Computed values

- LaAl<sub>3</sub> (lanthanum trialuminide) (Pmmn, no. 59): vdW-DF-C09 theoretical bandgap energy 0.0 eV
- HgTaPd (P4/nmm, no. 129): optB88-vdW theoretical bandgap energy 0.0 eV
- Sc2N (I41/amd): HSE12s theoretical bandgap energy 0.0 eV
- HfSi<sub>4</sub>C<sub>5</sub> (Cm, no. 8), cell parameters taken from GeSi<sub>4</sub>C<sub>5</sub>: DFT-LDA theoretical bandgap energy 0.0 eV
- TiV4W (F-43m), +1% biaxial strain in the (001) plane: TM theoretical bandgap energy 0.0 eV
- Mg<sub>2</sub>WO<sub>5</sub> (Cmcm, no. 63): HSE theoretical bandgap energy 3.9 eV
- Pb<sub>3</sub>Hg<sub>3</sub>SeTe<sub>5</sub> (Pmm2, no. 25), cell parameters taken from Cd<sub>3</sub>Hg<sub>3</sub>SeTe<sub>5</sub>: HSE theoretical bandgap energy 0.9 eV
- ScIn3AlN5 (R3m), +3% uniaxial strain along [1-100], other dimensions held: rev-vdW-DF2 theoretical bandgap energy 0.4 eV
- AuGeAs<sub>2</sub> (C2/m, no. 12), ε<sub>biax</sub> = -0.75% in the (010) plane: r²SCAN theoretical bandgap energy 0.0 eV
- PdAl<sub>5</sub> (I4/mcm, no. 140): HSE theoretical bandgap energy 0.0 eV
- K2Li2PtO4 (C2/m), +0.5% uniaxial strain along [001]: r²SCAN theoretical bandgap energy 1.7 eV
- Ag<sub>2</sub>CdHfSe<sub>2</sub>Te<sub>2</sub> (Fmm2, no. 42): HSE theoretical bandgap energy 1.4 eV
- Hf<sub>2</sub>SnS<sub>3</sub>Se<sub>3</sub> (R3, no. 146): rVV10 theoretical bandgap energy 0.2 eV
- Bi<sub>4</sub>As<sub>2</sub>Se<sub>3</sub>S (Cm, no. 8): BEEF-vdW theoretical bandgap energy 0.2 eV
- NiWO<sub>4</sub> (nickel tungsten oxide) (P2/c, no. 13): GGA-PBEsol (remark: not the ground state) theoretical bandgap energy 0.4 eV [experimental value: optical gap = 3.0 eV (from a Tauc plot that assumes an indirect gap, at room temperature, by optical absorption, on a platelet of compacted powder)]
- ScGeSbTe4 (R3m): HLE17 theoretical bandgap energy 0.2 eV
- rock-salt titanium(III) nitride (Fm-3m, no. 225), (111) plane strained biaxially by +2.4%, remaining dimensions unchanged: HISS theoretical bandgap energy 0.0 eV [experimental value: unstrained TiN (rock-salt (B1), Fm-3m): band gap = 0 eV (a metal, no gap)]
- In<sub>7</sub>N<sub>3</sub>As<sub>3</sub>Sb (Imm2, no. 44), ε_[001] = -2.4%, uniaxial: GGA-PBEsol theoretical bandgap energy 0.0 eV
- VNb (Cmmm, no. 65), cell parameters taken from TaNb: MS-B86bl theoretical bandgap energy 0.0 eV
- AgFeO<sub>2</sub> (silver iron oxide) (I-42d, no. 122): HISS theoretical bandgap energy 2.9 eV [experimental value: AgFeO2 (3-layer polytype, R-3m): optical gap = 1.82 eV (powder, diffuse reflectance)]
- La2Au3Ga (Pmm2): HSE theoretical bandgap energy 0.0 eV
- Zr<sub>2</sub>PdBi<sub>3</sub> (P-4m2, no. 115): HISS theoretical bandgap energy 0.0 eV
- Sc<sub>2</sub>InGaO<sub>6</sub> (P-3m1, no. 164), under an applied pressure of 1.5 GPa: GW (G0W0 from PBEsol) theoretical bandgap energy 3.6 eV
- Co<sub>3</sub>RhSi<sub>8</sub> (Pm-3m, no. 221): HSEsol theoretical bandgap energy 0.0 eV
- WTe2 (P-6m2): CAM-B3LYP theoretical bandgap energy 3.6 eV [experimental value: WTe2 (Pmn21): band gap = 0.07 eV (nanostructure, 1 layer, micro-focus laser ARPES at 30-40 K)]
- Nowotny–Juza lithium zinc nitride: GW (G0W0 from PBE) theoretical bandgap energy 1.4 eV [experimental value: band gap = 1.91 eV (at an unstated temperature)]
- SnGe<sub>4</sub>Si (Imm2, no. 44), under an applied pressure of 4.5 GPa: GW (G0W0 from r²SCAN) theoretical bandgap energy 0.8 eV
- SnPtSe4 (Imma): r²SCAN theoretical bandgap energy 0.5 eV
- Y<sub>2</sub>Ga<sub>2</sub>AlBAs<sub>6</sub> (C2, no. 5): HSE theoretical bandgap energy 1.3 eV
- GaAl<sub>2</sub>N<sub>3</sub> (I-4m2, no. 119), ε_[100] = +0.8%, uniaxial: vdW-DF-C09 theoretical bandgap energy 3.2 eV [experimental value: GaAl2N3 (alloy, P63mc): band gap = 4.87 eV (film, optical transmittance and reflectance)]
- fergusonite lanthanum orthoniobate, ε_[001] = -1.6%, uniaxial: HSE theoretical bandgap energy 5.3 eV [experimental value: unstrained LaNbO4 (monoclinic fergusonite, C2/c): band gap = 4.35 eV (powder, UV-vis diffuse reflectance)]
- Hf<sub>2</sub>GeN<sub>4</sub> (I-42d, no. 122), ε_[001] = +1.2%, uniaxial: DD-RSH-CAM theoretical bandgap energy 3.2 eV